Computed values

Formula & Symmetry & System & measured & Method & Result \\
\hline
In2Sc & P6/mmm & - & - & r²SCAN & resistivity–mean free path product in the basal plane 21.03 10⁻¹⁶ Ω m²; c-axis resistivity scaling figure of merit (ρ_0λ) 12.72 10⁻¹⁶ Ω m² \\
PtCoF6 & R-3 & (10-10) plane strained biaxially by -1.6% & unstrained PtCoF6 (LiSbF6 type, R-3): density 6.09 g/cm³ (powder); unstrained PtCoF6 (R-3): a = 5, c = 13.81 Å (diffraction) & HSE06 & unit-cell parameter c 13.41 Å; crystal density 5.977 g/cm³; mean nearest-neighbour distance 1.943 Å; minimum first-shell coordination distance d_min of Co 2.024 Å; maximum first-shell bond length around cobalt 2.039 Å; ε_zz (z normal to the (10-10) plane) 1.416 % \\